Simulation summary

At the LDA level, trigonal TiSnSe₄ (space group P-3m1) (+0.5% biaxial strain in the (0001) plane) shows a density of states within about 0.2 eV of the Fermi level of 0.227 states/eV per atom, an energy relative to the unstrained cell of 0.511 meV/atom and a mean in-plane stress, positive in tension of 0.670 GPa.
When PtAs2 (Pa-3) is measured, the formation enthalpy is -175.7 kJ/mol (powder, 298 K, torsion effusion decomposition pressures). At the PET-OMat-S (machine-learned potential) level, monoclinic PtAs₂ (space group C2/c) shows an energy of formation of -0.31 eV per atom.